We ran rev-vdW-DF2 on In3B3N4P2 in #156 and found that its formation energy is 0.1 eV/atom.

We ran GGA-PBEsol on NaGaCl3Br in #1 and found that its formation energy is -1.4 eV/atom.

We ran HSE06+D3 on Bi2OS2 in #129 (8 GPa) and found that its a-axis lattice constant is 3.855 Å, its cell length c is 13.15 Å, its ρ_calc is 8.463 g/cm³, its average nearest-neighbor distance ⟨d_NN⟩ is 2.443 Å, its min. S–1NN distance is 2.443 Å and its largest S–ligand distance in the first coordination shell is 2.733 Å. Experiment gives Bi2OS2 (tetragonal layered, CeOBiS2 type, P4/nmm) at ambient pressure a = 3.961, c = 13.802 Å (300 K, synchrotron powder XRD).

We ran GGA-PBEsol on YAu2GaAl in #129 (-1.6% (001) biaxial strain) and found that its volume per atom is 19 Å³ per atom.